{"compound": "magnesium zinc selenide (MgZnSe2)", "space_group": "R-3m", "method": "PBE", "V/N [Å³ per atom]": 20.5}
{"compound": "tungsten ruthenium nitride (WRuN)", "space_group": "R3m", "method": "r2SCAN", "electronic density of states near the Fermi level (within about 0.2 eV) [states/eV per atom]": 0.477, "average v_F [10⁵ m/s]": 3.532, "direction-averaged Drude plasma frequency [eV]": 3.914, "Drude ħω_p (ab-plane component) [eV]": 4.286, "ħω_p,c [eV]": 3.035, "ρ × λ (directional average) [10⁻¹⁶ Ω m²]": 12.54}
{"compound": "zinc-blende aluminum arsenide", "space_group": "F-43m", "system": "at 1 GPa", "method": "PBEsol", "cell length a [Å]": 5.656, "density [g/cm3]": 3.741, "mean nearest-neighbor separation [Å]": 2.449, "smallest first-neighbour distance of arsenic [Å]": 2.449, "maximum first-shell bond length around arsenic [Å]": 2.449, "volumetric strain [%]": -1.332, "observed": "AlAs (F-43m) at ambient pressure: a = 5.662 Å, density 3.79 g/cm³ (298 K)"}
{"compound": "6H-SiC", "space_group": "P63mc", "system": "-1.5% uniaxial strain along [0001]", "method": "PET-OMat-S (machine-learned potential)", "V/N [Å³ per atom]": 10.4, "observed": "unstrained SiC (6-layer polytype, P63mc): volume 10.36 Å³/atom (diffraction)"}
{"compound": "ruthenium nickel silicide (RuNiSi2)", "space_group": "P4/mmm", "method": "PET-OMat-S (machine-learned potential)", "bulk modulus B_0 [GPa]": 208}
{"compound": "SrSi", "space_group": "Cmcm", "method": "PBE", "ΔE_f [eV per atom]": -0.47, "observed": "formation enthalpy -103.4 kJ/mol (powder, 298 K, Knudsen effusion mass spectrometry and weight loss)"}
{"compound": "magnesium zinc oxide (MgZnO2)", "space_group": "P3m1", "system": "uniaxially strained by +4.5% along [0001], zero transverse strain", "method": "r2SCAN", "E_strain [meV/atom]": 13.64, "uniaxial stress (tension positive) [GPa]": 8.591}
{"compound": "MgGeN2", "space_group": "R-3m", "system": "+3% biaxial strain in the (0001) plane, other dimensions held", "method": "HSE06@PBE", "computed minimum direct band gap [eV]": 3.306, "observed": "MgGeN2 (Pna21): band gap 4.28 eV (film, optical transmittance)"}
{"compound": "Mg3NF3", "space_group": "Pm-3m", "method": "PBEsol", "remark": "without LO-TO splitting", "maximum zone-center phonon frequency (no LO-TO splitting) [1/cm]": 586}
{"compound": "C", "space_group": "Fd-3m", "method": "PBEsol", "hole eff. mass (directional harmonic avg.) [m₀]": 0.341, "observed": "hole mass 1.1 m_e (diamond, single crystal, 1e+16 carriers per cm³, 300 K, type IIb, p-type, optical)"}
{"compound": "antifluorite sodium selenide", "system": "(001) in-plane biaxial strain of +3%, no out-of-plane cell relaxation", "method": "r²SCAN+D3(BJ)", "E_strain [meV/atom]": 8.303, "⟨σ_∥⟩ (tension positive) [GPa]": 1.806}
{"compound": "Al2NP", "space_group": "R3m", "system": "-1.6% isotropic strain within the (0001) plane", "method": "PET-MAD-S 1.6+D3(BJ) (machine-learned potential)", "V/N [Å³ per atom]": 14.4}